{"compound": "I₄PdRb₂", "space_group": "I4/mmm", "method": "DFT-r2SCAN", "mass per unit volume [g cm⁻³]": 4.01, "E_hull (compound itself excluded from the hull) [meV per atom]": 5, "atomization energy per atom [eV/atom]": 2.63}
{"compound": "GaO₄Sb", "space_group": "I4₁md", "method": "DFT-r2SCAN", "electronic dielectric permittivity εel (r2SCAN meta-GGA)": 4.06}
{"compound": "CsFeMn₂Se₄", "space_group": "P2", "method": "DFT-r2SCAN", "mean atomic volume [Å³/atom]": 32.4}
{"compound": "Br₄CsTl₃", "space_group": "R3̄m", "method": "r2SCAN+rVV10", "mass per unit volume [g cm⁻³]": 6.73, "E_hull (compound itself excluded from the hull) [meV per atom]": 11, "atomization energy per atom [eV/atom]": 2.94}
{"compound": "LaNiPO", "space_group": "P4/nmm", "method": "DFT-r2SCAN", "mean atomic volume [Å³/atom]": 16.6, "experimental value": "volume = 16.58 Å³/atom (296 K, diffraction)"}
{"compound": "Ag₂MnO₆Te", "space_group": "P3̄1c", "method": "DFT-r2SCAN", "ΔHf [eV/atom]": -1.11}
{"compound": "CoMnSi", "space_group": "P6̄2m", "method": "DFT-r2SCAN", "mass per unit volume [g cm⁻³]": 6.56, "atomization energy per atom [eV/atom]": 4.65, "Fermi-level density of states [per eV per atom]": 0.484}
{"compound": "INaO₆Pb₂", "space_group": "P2₁/c", "method": "DFT-r2SCAN", "theoretical E_gap [eV]": 3.42}